First-principles data

Crystal, Space group, Theory, Volume per atom [Å³ per atom], measured
Bi4O7, P-1, r2SCAN, 15.6, volume = 15.47 Å³/atom (diffraction)
PbLuAgF6, P-62c, PBE0, 13.5, -
YbZnF4, I41/a, r2SCAN, 13.2, -
Ag2Re4O13, I4/mmm, r2SCAN, 12.2, -